Simulation summary

Task: estimate the GW (G₀W₀@PBE) result for ScCu2InO4 [P-3m1] (+2% biaxial strain in the (0001) plane).
Answer: theoretical smallest direct gap 2.128 eV

Task: estimate the DFT-PBEsol result for the Pd-Au-In compound Pd2AuIn [Fm-3m].
Answer: theoretical band gap 0.0 eV

Q: What does DFT (LDA) give for the tin molybdenum sulfide SnMoS4 [P-6m2] (remark: without LO-TO splitting)?
A: The highest zone-center phonon is 429 cm⁻¹.

Q: What does PBE0@PBE give for cubic HfO2 [Fm-3m]?
A: The theoretical smallest direct gap is 6.273 eV.
In experiments on HfO2 (phase not stated), the smallest direct gap is 5.9 eV.

Task: estimate the DFT-PBEsol result for ordered Zr0.75Ti0.25S2 [P-43m].
Answer: density 4.096 g/cm³, mean distance to the nearest neighbour 2.458 Å, lattice constant a 6.165 Å and mean distance from the S site to its first shell of neighbours 2.495 Å

Task: estimate the DFT-PBE result for the Ba-Hf-Al compound BaHfAl4 [F-43m] (+2% equibiaxial strain in (111)).
Answer: theoretical band gap 0.0 eV

Q: What does PBE+D3(BJ) give for elemental selenium (Se) [P3121] (+0.75% equibiaxial strain in (0001))?
A: The theoretical smallest direct gap is 0.563 eV.
When unstrained Se (P3221) is measured, the smallest direct gap is 1.95 eV (at an unstated temperature).

Q: What does revPBE give for ScGaAs2O8 [P-4] (remark: doubtful)?
A: The hole mass (harmonic mean over directions) is 7.531 m_e.

Task: estimate the optB88-vdW result for HfSeTe [P3m1] (ε_[11-20] = +2%, uniaxial).
Answer: density of states within about 0.2 eV of the Fermi level 0.183 states/eV per atom

Q: What does DFT-PBE give for FeGeSi3 [Pnma]?
A: The largest spin moment on one atom is 0.330 μB.

Task: estimate the PBEsol+D3 result for PbSnI6 [R3] (-0.8% uniaxial strain along [11-20]).
Answer: theoretical band gap 0.7 eV

Q: What does DFT-PBEsol give for HfGe5N8 [I-4]?
A: The electron effective mass is 0.22 electron masses.

Task: estimate the r2SCAN+rVV10 result for HfMoSeTe3 [P3m1] (-1% equibiaxial strain in (0001)).
Answer: theoretical band gap 0.0 eV

Task: estimate the DFT-PBEsol result for lithium orthophosphate (Li3PO4) [I4/mmm].
Answer: theoretical band gap 2.6 eV
Measurements on Li3PO4 (Pnma) find an optical gap of 8.16 eV (single crystal, 293 K, optical absorption edge at K = 100 cm-1).

Task: estimate the DFT-PBE result for the potassium copper bismuth chloride K2CuBiCl6 [Fm-3m].
Answer: density 3.267 g/cm³, mean distance to the nearest neighbour 2.765 Å, lattice constant a 10.46 Å and mean distance from the Cl site to its 2 nearest neighbours 2.616 Å

Task: estimate the DFT-PBE result for Co6TiSiGe5 [P6mm] (ε_[0001] = -0.75%, uniaxial).
Answer: theoretical band gap 0.0 eV

Task: estimate the PET-OMAD-S+D3(BJ) (machine-learned potential) result for an ultrathin sheet of BiSbTe3 (biaxial in-plane strain ε = +1.5%) (remark: without LO-TO splitting).
Answer: highest zone-center phonon 174 cm⁻¹

Q: What does DFT-PBE give for ferroelectric lithium metatantalate (+2.4% equibiaxial strain in (0001))?
A: The strain normal to the (0001) plane is -1.310 %.

Task: estimate the DFT (r2SCAN) result for the sodium bismuth oxide NaBiO2 [P4mm].
Answer: theoretical band gap 1.5 eV

Task: estimate the rVV10 result for ZrSn3Se8 [P-3m1].
Answer: volume 27 Å³ per atom

Q: What does r2SCAN+D3(BJ) give for the cadmium tin oxide CdSnO2 [P4mm]?
A: The formation energy is -1.1 eV per atom.

Q: What does rigid-ion Morse (force field) give for Sr4ZrTi3O12 [Pmmm]?
A: The volume is 13 Å³ per atom.

Q: What does DFT (r2SCAN) give for Y3CF5 [P-62m] (under 6 GPa pressure)?
A: The volume is 13 Å³ per atom.

Q: What does PBE+D3(BJ) give for ReAsF [P-6m2] (remark: without LO-TO splitting)?
A: The highest zone-center phonon is 349 cm⁻¹.